- CoNi (R-3m, No. 166): rVV10 calculated Eg 0.00 eV
- SrSnO2 (Cmc2_1, No. 36): HSE calculated Eg 1.60 eV
- KClF2 (R-3m, No. 166): PBE0@PBE calculated Eg 6.06 eV
- TaI4 (P4/mcc, No. 124): GGA-PBEsol calculated Eg 0.00 eV
- hexagonal CdS, uniaxial strain ε = +1% along [11-20]: PBE0@PBE calculated Eg 2.83 eV; vs experiment: unstrained CdS (P63mc): band gap 2.42 eV
- InGaAl2O6 (R3, No. 146), ε_biax = -1.2% in the (0001) plane: WC calculated Eg 3.04 eV
- MgSiO3 (Cm, No. 8): PBE+D3(BJ) calculated Eg 1.56 eV; vs experiment: MgSiO3 (enstatite, Pbca): band gap 8.8 eV (300 K, normal-incidence specular reflectance)
- CdCl2, freestanding sheet, both in-plane lattice constants changed by -1%: GGA-PBEsol calculated Eg 4.01 eV
- AlNbO4 (Pbcn), -2.4% biaxial strain in the (001) plane: r²SCAN calculated Eg 3.20 eV
- AuAlSe2, sheet, +0.75% biaxial strain in its plane: GGA-PBE calculated Eg 0.64 eV
- ScB2AlN4 (P-42m, No. 111): HSE03 calculated Eg 3.17 eV
- rock-salt SrSe (Fm-3m, No. 225): HSE06@PBE calculated Eg 3.17 eV; vs experiment: band gap 3.81 eV (NaCl type, single crystal, 2 K, indirect, X conduction band to Gamma valence band)
- InAlO3 (R3m, No. 160), ε_biax = -2.25% in the (10-10) plane: GGA-PBEsol calculated Eg 2.13 eV
- AuCu5Sn6 (P-3m1, No. 164), under biaxial strain of +3% in the (10-10) plane, other dimensions fixed: revPBE calculated Eg 0.00 eV
- thortveitite-type In2Ge2O7, external pressure of 12 GPa: HSE06@PBE calculated Eg 3.90 eV; vs experiment: In2Ge2O7 (C2/m) at ambient pressure: band gap 4.43 eV
- ordered GaP0.25As0.75 (Pmm2, No. 25): GLLB-SC calculated Eg 1.44 eV; vs experiment: GaP0.25As0.75 (alloy, F-43m): band gap 1.72 eV (film, photoluminescence)
- Ti5CN4 (I4/m): revTPSS calculated Eg 0.00 eV
- Na2ZnSnO4 (C2/m, No. 12): r2SCAN0 calculated Eg 4.51 eV
- HfWSe4, sheet: HSE calculated Eg 0.00 eV
- Cu3Au-type Au3Li: r²SCAN calculated Eg 0.00 eV
- BaSnZr2O6 (Pmm2, No. 25), ε_biax = +1% in the (001) plane: PBE0@PBE calculated Eg 4.78 eV
- SnGe2Si3N8 (C2): GGA-PBE calculated Eg 2.06 eV
- HfSnS4, freestanding sheet: HSE calculated Eg 1.21 eV
- NbMoN2 (P-3m1, No. 164), ε_biax = +1.5% in the (0001) plane: GGA-PBEsol calculated Eg 0.00 eV
- Rb2ZnSeSO6 (R-3m, No. 166): HSE calculated Eg 5.49 eV
- M′-type NdTaO4, ε_biax = -1% in the (010) plane: GGA-PBEsol (remark: doubtful) calculated Eg 0.36 eV
- zinc-blende AlP, ε = +3.6% along [110], all other strain components zero: GW (G0W0@PBE) calculated Eg 2.18 eV; vs experiment: unstrained AlP (F-43m): band gap 2.5 eV (300 K)
- tetragonal HfO2: GW (G0W0@PBE) calculated Eg 6.30 eV; vs experiment: HfO2 (monoclinic, P21/c): band gap 5.7 eV
- GaN, ε = -1.5% along [0001], all other strain components zero: HSE06@PBE calculated Eg 3.31 eV; vs experiment: unstrained GaN (P63mc): band gap 3.39 eV (300 K)
- IrPtGe2 (Pmc2_1, No. 26): GGA-PBEsol calculated Eg 0.00 eV
- Ta2Mo3Co3 (Amm2), at 6 GPa: GGA-PBEsol calculated Eg 0.00 eV
- CdCo3O4 (Pm-3m): TPSS (remark: not the ground state) calculated Eg 0.00 eV